Calculated properties

Formula & Space group & Method & Remark & Result & lab value \\
\hline
CuSiPS & No. 31 & DFT-r2SCAN & - & density 3.63 g/cm³; signed distance to the hull of all other phases (positive above) -23 meV/atom; crystal binding energy relative to isolated atoms 4.16 eV per atom & - \\
NaLi3(BF4)4 & P2/m & DFT-r2SCAN & - & density 2.53 g/cm³; signed distance to the hull of all other phases (positive above) 7 meV/atom; crystal binding energy relative to isolated atoms 5.03 eV per atom & - \\
Ba$_3$Pd$_2$ & No. 160 & DFT-r2SCAN & - & formation enthalpy -0.5 eV per atom & - \\
KY2CuS4 & Cmcm & DFT-HSE06 & - & cell volume per atom 23 Å^3/atom & volume = 22.50 Å³/atom (diffraction) \\
SrBi$_2$O$_3$(TeO$_3$) & No. 36 & r2SCAN, of the electrons alone, at long wavelengths & - & real part of the refractive index 2.214; double refraction 0.021 & - \\
LiGdIrH$_6$ & No. 216 & DFT-r2SCAN & - & density 7.08 g/cm³; crystal binding energy relative to isolated atoms 3.52 eV per atom; density of states at the Fermi level 0.196 per eV per atom & - \\
Ga$_2$S$_3$ & No. 5 & DFT-PBEsol & without LO-TO splitting & highest-frequency Γ mode without LO–TO splitting 391 cm⁻¹ & Ga2S3 (Cc): highest zone-centre phonon = 407 cm⁻¹ (powder, Raman scattering) \\
SrPtBr$_6$ & No. 166 & r2SCAN+rVV10 & - & cell volume per atom 32 Å^3/atom & - \\
Pb$_3$IF$_5$ & No. 187 & DFT-r2SCAN & - & magnetic moment per atom 0.0 Bohr magnetons per atom & - \\
CuZnSeBr & No. 156 & DFT-r2SCAN & - & formation enthalpy -0.6 eV per atom & - \\
Hf4Sn2B2C & R-3m & DFT-r2SCAN & - & magnetic moment per atom 0.0 Bohr magnetons per atom & - \\
SbOCl & No. 14 & r2SCAN+rVV10 & - & density 4.29 g/cm³; signed distance to the hull of all other phases (positive above) 29 meV/atom; crystal binding energy relative to isolated atoms 3.63 eV per atom & - \\